Within HISS+SOC, a SrCuInSe₃(010) slab (space group No. 11) (film thickness 8.1 Å) is found to have a theoretical smallest direct gap of 2.585 eV.
Within rVV10, a freestanding sheet of Ga₃TeSeS (space group No. 8) (1L) is found to have a theoretical smallest direct gap of 1.181 eV.
Within rev-vdW-DF2, YSc4AlN6 (space group C2/m) (remark: doubtful: the cell's symmetry or starting geometry may have kept it from a lower structure) is found to have a theoretical smallest direct gap of 0.253 eV.
Within HSE06, a Pb₄SnSe₄Te(010) slab (space group No. 8) (film thickness 6.5 Å) is found to have a theoretical smallest direct gap of 1.090 eV. In experiments on bulk Pb4SnSe4Te (alloy, Fm-3m), the band gap is 0.14 eV (300 K, handbook value).
Within HSE06, a LaTl₅Te₄(010) slab (space group No. 12) (film thickness 4.6 Å) is found to have a theoretical smallest direct gap of 1.993 eV.
Within HISS+SOC, a freestanding sheet of ZnPSeS₂ (space group No. 12) (1L) is found to have a theoretical smallest direct gap of 3.813 eV.
Within HSE06, La₃PAs₂ (space group No. 71) (remark: doubtful: the gap is so narrow that the bands may be crossed or inverted) is found to have a theoretical smallest direct gap of 0.526 eV.
A freestanding sheet of Mo₂S₃Te (space group No. 10) (2-layer-thick film) was studied in N12-SX, where its theoretical smallest direct gap equals 2.015 eV.